First-principles data

At the DFT (r2SCAN) level, a (10-10)-oriented surface of Ga2Se3 in No. 167 shows a surface energy of 0.09 J/m2.
At the diffusion Monte Carlo on cohesion (with LDA's fixed nodes, against r2SCAN+rVV10) level, Te in No. 97 shows a correction by diffusion Monte Carlo to the cohesive energy of -0.10 eV per atom.
When Mg2As2O7 (C2/m) is measured, the density is 4.004 g/cm³ (thortveitite type, X-ray density). According to DFT (r2SCAN), thortveitite-type Mg2As2O7 in No. 12 has a density of 3.97 g/cm³, an energy above competing phases of -3 meV/atom and a cohesive energy of 4.69 eV/atom.
According to DFT (r2SCAN), Ca6NbO8 in No. 225 has a shear modulus of 72 GPa and a Young's modulus of 177 GPa.
At the r2SCAN+U level, Mn2CrSbO6 in R3 shows a net magnetic moment of 0.00 μB/atom.
According to DFT (r2SCAN), MnFe6Co5 in No. 65 has a net magnetic moment of 2.44 μB/atom.
According to DFT (r2SCAN), HfZrCN in No. 160 has a volume of 12.3 Å³/atom.
At the r2SCAN+U level, Bi6Fe2Ti3O18 in Cm shows a net magnetic moment of 0.00 μB/atom.
In experiments on WB2 (P63/mmc), the volume is 8.91 Å³/atom (diffraction). According to DFT (r2SCAN), hP12-WB2 in No. 194 has a volume of 9.1 Å³/atom.
At the DFT (r2SCAN) level, ZrFe5Si3 in No. 176 shows a bulk modulus of 149 GPa.
At the r2SCAN+rVV10 level, a (001)-oriented surface of Ag2BeSnSe4 in No. 121 shows a surface energy of 0.52 J/m2.
At the r2SCAN+rVV10 level, a (021)-oriented surface of Ba2CdAs2 in No. 36 (remark: may be polar) shows a surface energy of 0.74 J/m2.
At the DFT (r2SCAN) level, Mn5Co in No. 65 shows an energy given off on taking up N2 of 3.10 eV per molecule and a mass that the first step takes up as N2 of 3.1 %.
At the DFT (r2SCAN) level, Y3Au4Zn2 in Amm2 shows a formation energy of -0.80 eV/atom.
At the r2SCAN+rVV10 level, a (10-1)-oriented surface of ZnSnSbP in No. 9 shows a surface energy of 0.68 J/m2.
Experiment gives Sr3Al2O6 (Pa-3) a formation enthalpy of -844.79 kcal/mol, or -3.3303 eV/atom (298 K). At the DFT (r2SCAN) level, Sr3Al2O6 in C2/m shows a formation energy of -2.97 eV/atom.
According to DFT (r2SCAN), Eu2Pd3AuGa4 in P-4m2 has a formation energy of -0.73 eV/atom.
According to r2SCAN+U, a (11-3)-oriented surface of ZrTi2O6 in No. 1 has a surface energy of 1.23 J/m2.
At the G₀W₀@r2SCAN level, scheelite-type CaMoO4 in No. 88 shows a theoretical excess of the least direct gap over the band gap by G0W0, before the exciton of 0.00 eV.
According to r2SCAN+rVV10, the (100) surface of LaMg2Ni in Cmcm (no spin) has a work function of 3.22 eV.
According to DFT (r2SCAN), TiCoPt in No. 63 has a largest atomic moment of 1.39 μB, a magnetisation of 0.00 T, a size of the spin polarisation at Fermi level of 0.00 % and a lead of parallel spins over the best other order of -5 meV per magnetic atom.
At the DFT (r2SCAN) level, a (100)-oriented surface of AgGa2Te3I in No. 1 shows a surface energy of 0.17 J/m2.
According to DFT (r2SCAN), D8₈ Mn5Si3 has a net magnetic moment of 1.75 μB/atom.
According to DFT (r2SCAN), the (11-20) surface of Co2Al in P-3m1 has a surface energy of 2.26 J/m2.
At the DFT (r2SCAN) level, AgCuCdSiSe4 in No. 82 shows a volume of 23.9 Å³/atom.
According to DFT (r2SCAN), a (11-20)-oriented surface of MnAl5 in No. 167 has a work function of 4.15 eV.
At the DFT (r2SCAN) level, Y3CdN in No. 74 shows a volume of 22.3 Å³/atom.
At the DFT (r2SCAN) level, the (210) surface of Rb2NaInF6 in Fm-3m shows a surface energy of 0.50 J/m2.
According to DFT (r2SCAN), a (10-12)-oriented surface of Ni2Ge in No. 194 (non-spin-polarized) has a work function of 4.83 eV.
At the DFT (r2SCAN) level, AgAu in No. 166 shows a shear modulus of 27 GPa and a Young's modulus of 75 GPa.
At the G0W0 with spin-orbit coupling level, MgGa2SnN4 in No. 121 shows a theoretical band gap of 2.61 eV.
According to DFT (r2SCAN), a (31-1)-oriented surface of Ta2Cr2C3 in No. 12 has a work function of 4.08 eV.